We ran DFT-PBE on CoNiSi4 (P4/mmm) and found that its volume per atom is 13.0 Å³/atom.
Measurements on Sr2TiO4 (I4/mmm) at ambient pressure find a volume of 13.58 Å³/atom (diffraction). We ran rigid-ion Morse (force field) on Ruddlesden-Popper strontium orthotitanate (under 8 GPa pressure) and found that its volume per atom is 13.1 Å³/atom.
When CuIn3As2Se2 (P-4m2) (-3% uniaxial deformation along [110]) is calculated with DFT-PBEsol, the cell parameter a is 4.188 Å, the lattice constant c is 11.84 Å, the calculated density is 5.728 g/cm³, the average distance from each atom to its closest neighbor is 2.537 Å, the minimum first-shell distance around Se is 2.412 Å and the distance from Se to its farthest first-shell neighbor is 2.633 Å.
When Zn3STe2 (P-3m1) is calculated with WC, the formation energy per atom is -0.25 eV atom⁻¹.
We ran DFT-PBE on ordered GaAs0.75Sb0.25 (Amm2) and found that its formation energy per atom is -0.28 eV atom⁻¹.
When zinc-blende aluminum nitride ((111) in-plane biaxial strain of +0.75%) is calculated with MEAM (force field), the E_strain is 1.360 meV per atom and the mean biaxial stress (tension positive) is 2.758 GPa.
When BiGaO3 (I4/mcm) is calculated with DFT-r2SCAN, the CBM effective mass is 0.26 m0.
Measurements on unstrained SiO2 (P42/mnm) find a volume of 7.76 Å³/atom (diffraction). We ran non-SCC DFTB (tight binding) on stishovite (silica) (+3% uniaxial deformation along [100]) and found that its volume per atom is 7.6 Å³/atom.
We ran SevenNet-l3i5 (machine-learned potential) on ordered AlP0.5Sb0.5 (R-3m) and found that its volume per atom is 19.6 Å³/atom.
When CrWN2 (P-6m2) is calculated with DFT-PBE (remark: doubtful), the net magnetization is 0.37 μ_B/atom.
When Cu2As (P4/nmm) is calculated with PET-OMat-S (machine-learned potential), the formation energy per atom is 0.02 eV atom⁻¹.
When α-Sr3P2O8 (R-3m) is calculated with DFT-PBEsol, the theoretical minimum direct band gap is 5.712 eV.
When LaIn3 (Pm-3m) is calculated with r2SCAN+SOC, the DOS within ~0.2 eV of EF is 0.504 states/eV per atom, the Hill shear modulus is 30.79 GPa, the Hill Young's modulus EH is 77.83 GPa, the elastic stiffness c11 is 93.07 GPa, the elastic stiffness c12 is 35.90 GPa and the elastic stiffness c44 is 32.35 GPa.
When unstrained Ni3Fe (Pm-3m) is measured, the volume is 11.14 Å³/atom (diffraction). When L12 Ni3Fe ((110) in-plane biaxial strain of +2.4%) is calculated with SevenNet-l3i5 (machine-learned potential), the volume per atom is 11.4 Å³/atom.
When ordered MoS0.5Se1.5 (P3m1) is calculated with GFN1-xTB (tight binding) (remark: doubtful: it relaxed to a cell whose proportions differ from the given one's by over 8%), the volume per atom is 19.6 Å³/atom.
We ran DFT-r2SCAN on ordered Mg0.2Zn0.8S (R3m) (-1.2% uniaxial deformation along [11-20]) and found that its mean transverse normal strain is 0.347 %.
As measured, unstrained Na2PdC2 (P-3m1) has a smallest direct gap of 2.09 eV (powder, diffuse reflectance). We ran HSE06@PBE on Na2PdC2 (P-3m1) ((0001) in-plane biaxial strain of +1%) and found that its theoretical bandgap energy is 1.62 eV.
When ordered Cd0.8Hg0.2Se (P3m1) (P3m1 ordered phase, 20% dissimilar pairs) is calculated with MACE-MPA-0+D3(BJ) (machine-learned potential), the volume per atom is 29.1 Å³/atom.
When CeLaH4 (R-3m) is calculated with DFT-PBEsol, the formation energy per atom is -0.59 eV atom⁻¹.
We ran DFT-PBE on TaNb2N3 (Amm2) (uniaxial [010] strain of +4.5%, laterally clamped) and found that its DOS within ~0.2 eV of EF is 0.080 states/eV per atom.
Measurements on Au (Fm-3m) find a volume of 16.88 Å³/atom (293 K, diffraction). When bcc gold is calculated with SCAN, the volume per atom is 17.1 Å³/atom.
When CdMg2ZnTe4 (P-42m) (+1% uniaxial deformation along [100]) is calculated with CHGNet 0.3.0+D3(BJ) (machine-learned potential), the E_strain is 0.058 meV per atom and the uniaxial stress (tension positive) is 0.068 GPa.
We ran HSE06@PBE on Sn4S2TeSe (Pm) ((001) in-plane biaxial strain of +2.4%) (remark: doubtful: the step to a band edge, which was taken from another method's bands, may not hold here) and found that its theoretical minimum direct band gap is 1.257 eV.
We ran PBE+U on aluminum niobate (I-4m2) and found that its harmonic average of the effective mass of holes over crystal directions is 2.653 m0.
In the lab, HgS (cinnabar, P3121) shows a longitudinal speed of sound of 2.4 km/s and a transverse speed of sound of 1.27 km/s. In the lab, HgS (phase not stated) shows a Debye temperature of 152 K (calorimetric, extrapolated to 0 K). When beta-HgS (F-43m) is calculated with DFT (LDA), the longitudinal wave velocity of the polycrystalline aggregate is 3.357 km s⁻¹, the polycrystalline transverse sound velocity is 1.425 km s⁻¹ and the Debye temperature (elastic) is 164.7 K.
We ran Stillinger-Weber (force field) on ordered ZnS0.5Se0.5 (P3m1) (-2.25% uniaxial deformation along [0001]) and found that its volume per atom is 21.3 Å³/atom.
When InBN2 (P-6m2) is calculated with r2SCAN+rVV10, the volume per atom is 15.0 Å³/atom.
Experimentally, PtFe3 (Pm-3m) has a saturation moment per atom of 2.24 μB (Cu3Au type, 0 K, ordered state). We ran LAK on L12 PtFe3 (Pm-3m) and found that its net magnetization is 2.37 μ_B/atom.
We ran DFT-PBE on titanium nitride (uniaxial [001] strain of +3%, laterally clamped) and found that its DOS within ~0.2 eV of EF is 0.449 states/eV per atom, its mean carrier speed at the Fermi energy is 6.676 10⁵ m/s, its E_strain is 14.07 meV per atom and its uniaxial stress (tension positive) is 14.86 GPa.
When double perovskite LiSr2ReO6 (Fm-3m) (uniaxial [111] strain of +3%, laterally clamped) is calculated with DFT-PBEsol, the E_strain is 6.068 meV per atom and the uniaxial stress (tension positive) is 5.253 GPa.
We ran optB88-vdW on TaNb4As5 (C2/m) and found that its volume per atom is 18.8 Å³/atom.
When Al4Te2SeS (P3m1) is calculated with r2SCAN+D3(BJ) (remark: doubtful: it includes the strain energy of another functional's geometry), the formation energy per atom is -0.61 eV atom⁻¹.